DFT results

vdW-DF3-opt2 predicts that orthorhombic RuIr3 in Pmmm, orthorhombic has a volume of 14.1 Å³ per atom. vdW-DF3-opt1 gives orthorhombic Nb5Pb3 in Cmmm, orthorhombic a volume of 20.1 Å³ per atom. HISS+SOC gives YInO3 in Pnma (at 6 GPa) a volume of 12.3 Å³ per atom. In the lab, YInO3 (P63cm) at ambient pressure shows a volume of 13.86 Å³/atom (diffraction). EAM (force field) predicts that Mg2PtAg in Fm-3m has a volume of 18.5 Å³ per atom. r2SCAN+rVV10 gives tetragonal Fe3Co4Ge in P4/mmm, tetragonal a volume of 11.5 Å³ per atom. r2SCAN meta-GGA gives ZnSiPSb in Cc (-1.5% biaxial strain in the (001) plane) a volume of 22.4 Å³ per atom. HISS gives monoclinic ZrTiZnN in P2/m, monoclinic a volume of 14.6 Å³ per atom. MACE-MPA-0+D3(BJ) (machine-learned potential) predicts that triclinic ScAsS4 in P-1, triclinic has a volume of 21.8 Å³ per atom. GGA-PBEsol gives tetragonal LiScPd2 in P4/mmm, tetragonal a volume of 15.1 Å³ per atom. PET-OMAD-S (machine-learned potential) predicts that trigonal Ba2CaS3 in P-3m1, trigonal has a volume of 28.5 Å³ per atom. vdW-DF2 predicts that tetragonal Zr2CN in P4mm, tetragonal has a volume of 13.3 Å³ per atom. HSE12s predicts that tetragonal Nb3Cu2 in I4/mmm, tetragonal has a volume of 15.7 Å³ per atom. MACE-MPA-0+D3(BJ) (machine-learned potential) predicts that monoclinic Ca6SeS4 in C2/m, monoclinic has a volume of 24.7 Å³ per atom. optB88-vdW predicts that ZrGeO4 in I41/amd (+1% biaxial strain in the (001) plane) has a volume of 12.3 Å³ per atom. As measured, unstrained ZrGeO4 (I41/a) has a volume of 10.41 Å³/atom (diffraction). SCAN predicts that rhombohedral TiNbP2 in R3m, rhombohedral has a volume of 15.7 Å³ per atom. MACE-MPA-0 (machine-learned potential) gives monoclinic MgHgS2 in Cm, monoclinic a volume of 25.1 Å³ per atom.